DFT results

fcc titanium by PBE → volume 17 Å³/atom; vs experiment: Ti (P63/mmc): volume 17.64 Å³/atom (diffraction)
Na2CuGe2O6 (P21/c) by SevenNet-0 (machine-learned potential) → volume 15 Å³/atom
Ta2O5 (I4/mmm) by SevenNet-0+D3(BJ) (machine-learned potential) → volume 19 Å³/atom; vs experiment: Ta2O5 (Pmmm): volume 12.73 Å³/atom (diffraction)
tetragonal CaSrSn2O6 (I-42m) by PBE → volume 13 Å³/atom
zinc-blende indium(III) arsenide, +2% biaxial strain parallel to (110) by GFN1-xTB (tight binding) → volume 29 Å³/atom; vs experiment: unstrained InAs (F-43m): volume 27.79 Å³/atom (diffraction)
LiNbO3-type zinc tin trioxide by r²SCAN → volume 11 Å³/atom
monoclinic Sr2SeSO2 (Cc) by PBEsol → volume 21 Å³/atom
Cu2NF (P-4m2) by PBE → volume 12 Å³/atom
tetragonal ZrTiN2 (P4/mmm), +2.25% biaxial strain parallel to (100) by PBE → volume 11 Å³/atom
TiRuIrAl (P4mm) by PBEsol → volume 14 Å³/atom
rock-salt hafnium mononitride by PBE → volume 12 Å³/atom; vs experiment: volume 11.53 Å³/atom (diffraction)
orthorhombic ZrRuSi2 (Pmc21) by PW91 → volume 16 Å³/atom
Ti4GaC2Bi (P-6m2), +0.75% uniaxial strain along [0001] by RPBE → volume 15 Å³/atom
orthorhombic TiWSi4 (Amm2), -2.4% biaxial strain parallel to (001) by PBEsol → volume 14 Å³/atom
cubic AlIn3Sb4 (P-43m) by WC → volume 34 Å³/atom
monoclinic Ta3NbC4 (C2/c) by PBE → volume 11 Å³/atom
monoclinic TiPtSe4 (P21/m) by rev-vdW-DF2 → volume 22 Å³/atom
Cu2GaAlSe4 (I-4), -1.5% uniaxial strain along [100] by PBEsol → volume 21 Å³/atom
TaWMo (Fmm2), +0.8% biaxial strain in the (001) plane by EAM (force field) → volume 17 Å³/atom
tetragonal zirconium oxide (P42/nmc), at 6 gigapascals by PBEsol → volume 11 Å³/atom; vs experiment: ZrO2 (P42/nmc) at ambient pressure: volume 11.16 Å³/atom (diffraction)
orthorhombic BiSb3Se2Te4 (Imm2), at 1.5 gigapascals by PBEsol → volume 29 Å³/atom
Hf4NbN5 (I4/mmm), +3% biaxial strain in the (001) plane by PET-OMat-S (machine-learned potential) → volume 12 Å³/atom
monoclinic CoPt3Ge4 (Pm), +0.75% biaxial strain parallel to (001) by r²SCAN → volume 16 Å³/atom
monoclinic CrMnSi2 (P21) by SevenNet-l3i5 (machine-learned potential) → volume 12 Å³/atom
tetragonal scheelite bismuth orthovanadate (I41/a), I41/a symmetry prior to optimization by MACE-MPA-0 (machine-learned potential) → volume 13 Å³/atom; vs experiment: BiVO4 (Pbcn): volume 13.51 Å³/atom (diffraction)
In6SiS (P-6m2) by MACE-MPA-0 (machine-learned potential) → volume 30 Å³/atom
tetragonal BaSrZr2O6 (P4/mmm) by SevenNet-0 (machine-learned potential) → volume 15 Å³/atom
monoclinic lithium iridate (C2/m), uniaxial strain ∥ [001]: +1% by vdW-DF-cx → volume 13 Å³/atom
tetragonal Li2PbNBi (P4mm) by PET-OMAD-S (machine-learned potential) → volume 19 Å³/atom
K2CuGaF6 (Fm-3m), at 3 GPa by PBEsol → volume 13 Å³/atom
monoclinic PtNiGeSi (P21/m), uniaxial strain ∥ [100]: +3% by MACE-MPA-0 (machine-learned potential) → volume 15 Å³/atom
Ga4Al3PAs6 (R3m), at 3 GPa by SCAN → volume 22 Å³/atom